## CuSn2 [Fm-3m]
HISS results
remark: without LO-TO splitting
highest Γ-point phonon frequency: 128 cm⁻¹

## Ga3Ca4LiN6 [Im-3m]
LDA results
remark: without LO-TO splitting
highest Γ-point phonon frequency: 972 cm⁻¹

## Bi2Mg2Sr [I4/mmm], -1% (001) biaxial strain
HSE06 results
remark: without LO-TO splitting
highest Γ-point phonon frequency: 255 cm⁻¹

## BeO2 [Pa-3], +2% (001) biaxial strain
AM05 results
remark: without LO-TO splitting
highest Γ-point phonon frequency: 936 cm⁻¹

## MoMgN2 [P6_3/mmc]
r²SCAN results
remark: without LO-TO splitting
highest Γ-point phonon frequency: 793 cm⁻¹

## Zn5HgMg2Se8 [P3m1]
HSE06 results
remark: without LO-TO splitting
highest Γ-point phonon frequency: 334 cm⁻¹

## AuSrAs [P6_3/mmc]
PBEsol results
remark: doubtful: differences from other cells or methods may come from unequal k-meshes, smearings or other settings; without LO-TO splitting
highest Γ-point phonon frequency: 170 cm⁻¹

## CuPt4 [I4/m]
r²SCAN results
remark: without LO-TO splitting
highest Γ-point phonon frequency: 182 cm⁻¹

## Ge2Si3C2 [R3m], at 6 GPa
MACE-MPA-0 (machine-learned potential) results
remark: without LO-TO splitting
highest Γ-point phonon frequency: 714 cm⁻¹

## MgCN2 [R-3m]
PBEsol results
remark: without LO-TO splitting
highest Γ-point phonon frequency: 2152 cm⁻¹

## GaMn [Cmcm], +3.6% shear, axes [100] and [010]
HSE06 results
remark: without LO-TO splitting
highest Γ-point phonon frequency: 217 cm⁻¹

## Ca3SbBrCl2 [P4/mmm]
r²SCAN results
remark: without LO-TO splitting
highest Γ-point phonon frequency: 264 cm⁻¹

## GaSrN [P4/nmm], -3% uniaxial deformation along [100]
HSE06 results
remark: without LO-TO splitting
highest Γ-point phonon frequency: 717 cm⁻¹

## AlGa2Mo [I4/mmm]
HSE06 results
remark: without LO-TO splitting
highest Γ-point phonon frequency: 325 cm⁻¹

## C3IN [P2_1/m], under 1.5 GPa pressure
LDA results
remark: without LO-TO splitting
highest Γ-point phonon frequency: 2281 cm⁻¹

## NiMn2Co [P4/mmm]
LDA results
remark: not the ground state; doubtful; without LO-TO splitting
highest Γ-point phonon frequency: 289 cm⁻¹

## VRb2I3F [Immm]
HSE06 results
remark: without LO-TO splitting
highest Γ-point phonon frequency: 278 cm⁻¹

## Pt3Si [Pm-3m]
HSE06 results
remark: without LO-TO splitting
highest Γ-point phonon frequency: 201 cm⁻¹

## Al2Ga5P3Sb4 [R3m], -3% (0001) biaxial strain
r²SCAN results
remark: without LO-TO splitting
highest Γ-point phonon frequency: 446 cm⁻¹

## Zn2AgCuRb2Se4 [C2/m], -0.8% uniaxial deformation along [100]
PBEsol results
remark: without LO-TO splitting
highest Γ-point phonon frequency: 314 cm⁻¹

## Ga2Na2OSe3 [C2], +0.5% uniaxial deformation along [010]
r²SCAN results
remark: without LO-TO splitting
highest Γ-point phonon frequency: 624 cm⁻¹

## AuMg2Eu [Cmcm]
PBEsol results
remark: without LO-TO splitting
highest Γ-point phonon frequency: 238 cm⁻¹

## H2As2ZrO6 [P-3m1]
HSE06+D3 results
remark: without LO-TO splitting
highest Γ-point phonon frequency: 2345 cm⁻¹

## zinc-blende GaAs [F-43m], +3.6% uniaxial strain along [111], other dimensions held
PET-OMat-S+D3(BJ) (machine-learned potential) results
remark: without LO-TO splitting
highest Γ-point phonon frequency: 255 cm⁻¹
lab value: unstrained GaAs (F-43m): highest zone-centre phonon 268.2 cm⁻¹ (far-infrared ellipsometry)